[PBEsol] IrGe [Pnma]: heat of formation = -0.34 eV atom⁻¹; vs experimental value: formation enthalpy -66.2 kJ/mol (by direct synthesis calorimetry)
[PBEsol] NiCu2 [Cmcm]: heat of formation = 0.01 eV atom⁻¹
[PBEsol] HgCu2Sc3 [P4/mmm]: heat of formation = -0.36 eV atom⁻¹
[r²SCAN] BiSbTe [Pnma]: heat of formation = -0.08 eV atom⁻¹
[HSE06] Mn2As2O7 [C2/m], spin-polarized, FM (remark: doubtful: it includes the strain energy of another functional's geometry): heat of formation = -1.64 eV atom⁻¹
[SevenNet-0 (machine-learned potential)] Al2Co4NiCr [R-3m]: heat of formation = -0.32 eV atom⁻¹
[HSE06+D3(BJ)] GaCuSeTe [R3m]: heat of formation = -0.09 eV atom⁻¹
[MS0] LaCaSrBaTe4 [P2/m] (remark: doubtful: it includes the strain energy of another functional's geometry): heat of formation = -1.77 eV atom⁻¹
[WC] Al3Ga2InAs6 [P3m1]: heat of formation = -0.34 eV atom⁻¹
[PBEsol] Au2Mg2Ca3P4 [P-3m1]: heat of formation = -0.95 eV atom⁻¹
[r²SCAN] InNaGeS4 [I-4]: heat of formation = -0.80 eV atom⁻¹
[MACE-MPA-0 (machine-learned potential)] PtBaTl2O4 [I-4m2]: heat of formation = -1.16 eV atom⁻¹